Calculated properties

crystal  symmetry  experiment  functional  result
K3MoS3  P-62m  -  r²SCAN+rVV10  mass per unit volume 2.65 g/cc; cohesive energy (E_coh) 3.66 eV per atom
AsMnV  P4/nmm  -  r2SCAN meta-GGA  ΔHf -0.5 eV per atom
thortveitite-type As2Cu2O7  -  As2Cu2O7 (monoclinic): density = 4.67 g/cm³  r2SCAN meta-GGA  mass per unit volume 4.74 g/cc; decomposition energy (negative if stable) 9 meV/atom
AuF8Pb  C2/m  -  DFT (PBE)  calculated energy gap 0.6 eV
F5MnW  Cm  -  r²SCAN+U  maximum magnetic moment on an individual atom 4.13 μ_B; saturation magnetisation μ_0M_s 0.00 T; E(lowest non-FM order) − E(FM) -15.3 meV per magnetic atom
Ba2O9Sr2Ta2  P-3m1  -  r²SCANh  calculated direct gap Eg^dir 4.92 eV; calculated Eg^SOC 4.76 eV; mass per unit volume 6.94 g/cc; decomposition energy (negative if stable) 21 meV/atom
TlSrIO6  P-6c2  -  r2SCAN meta-GGA  ΔHf -1.2 eV per atom
ClI5PtTl2  Pc  -  HSE06 hybrid DFT  calculated direct gap Eg^dir 1.50 eV
ErPt3Si  P4mm  -  DFT (PBE)  shear modulus of elasticity 64.1 GPa; E 164 GPa
BaF6GeZn  P2_1/m  -  r²SCAN+rVV10  calculated energy gap 4.3 eV
LiRh  P-6m2  -  r2SCAN meta-GGA  ΔHf -0.2 eV per atom
BaLiSb  P6_3/mmc  -  HSE06 hybrid DFT  calculated direct gap Eg^dir 1.46 eV
K2NaSb  P63/mmc  -  HSEsol  magnetic moment 0.0 Bohr magnetons per atom
CaF6Ti  Fm-3m  -  HSE06 hybrid DFT  magnetic moment 0.0 Bohr magnetons per atom
Al3Co3Cr2O12  R3  -  r2SCAN meta-GGA  magnetic moment 0.0 Bohr magnetons per atom
LiLaCdAs2  P3m1  -  HSE06 hybrid DFT  calculated energy gap 1.3 eV
AsO3Sc  R3m  -  r2SCAN meta-GGA  cell volume per atom 15 Å3/atom
K4PbO4  P-1  -  DFT (PBE)  calculated direct gap Eg^dir 1.69 eV
Ga4LiY  P-6m2  -  r2SCAN meta-GGA  magnetic moment 0.0 Bohr magnetons per atom
anatase-type O2Zr  -  O2Zr (monoclinic, P21/c): smallest direct gap = 5.3 eV (electron energy loss spectroscopy)  HSE06 hybrid DFT  calculated direct gap Eg^dir 5.78 eV
K3TaTe4  I-43m  -  HSE06 hybrid DFT  calculated direct gap Eg^dir 1.91 eV
SrCuP  P63/mmc  -  DFT (PBEsol)  calculated energy gap 0.0 eV
BaH6Pt  R-3  -  HSE06 hybrid DFT  calculated direct gap Eg^dir 3.70 eV
KFe2TaSe4  Cm  -  r²SCAN+rVV10  ΔHf -0.7 eV per atom